First-principles data

crystal	symmetry	system	experiment	functional	remark	result
AgIn	P3m1	+0.8% strain applied along the [0001] axis	-	revPBE	-	⟨vF⟩ 9.357 10⁵ m/s
MgNb2O6	P-421m	+2.25% strain applied along the [110] axis	unstrained MgNb2O6 (Pbcn): optical gap = 4.2 eV (single crystal, 15 K, optical absorption edge)	HSE06@PBE	-	computed minimum vertical band gap 4.545 eV
CdGeCO	P3m1	-	-	PBEsol	without LO-TO splitting	maximum zone-center phonon frequency (no LO-TO splitting) 626 cm-1
PbTi2SnS6	P4/mmm	-	-	MACE-MPA-0 (machine-learned potential)	-	lowest optical-branch frequency at the BZ center (negative for an imaginary mode) -137.7 cm-1
BaSnP2O8	C2/m	-	optical gap = 3.65 eV (UV absorption edge, UV-Vis absorption)	HSEsol	-	computed E_gap 5.75 eV
L21 MnAu2Al	-	-	-	PBE	-	density of states N(E) averaged over approximately EF ± 0.2 eV 0.409 states/eV per atom; ⟨vF⟩ 7.930 10⁵ m/s; spin polarisation of the electronic states near the Fermi level -28.23 %; largest local magnetic moment (spin contribution) 3.773 Bohr magnetons
InGa5P6	P3m1	-	-	LDA	doubtful: it includes the strain energy of another functional's geometry	ΔEf -0.33 eV per atom
BaTiO3	Amm2	-0.75% biaxial strain in the (010) plane	unstrained BaTiO3 (orthorhombic, Amm2): refractive index = 2.395 (at 589 nm, least principal value); unstrained BaTiO3 (tetragonal perovskite, P4mm): electronic permittivity = 5.3 (single crystal, ellipsometry)	PBEsol	-	lowest optical-branch frequency at the BZ center (negative for an imaginary mode) 82.84 cm-1; orientationally averaged electronic relative permittivity εr,∞ 6.203; static refractive index n(0) averaged over directions 2.491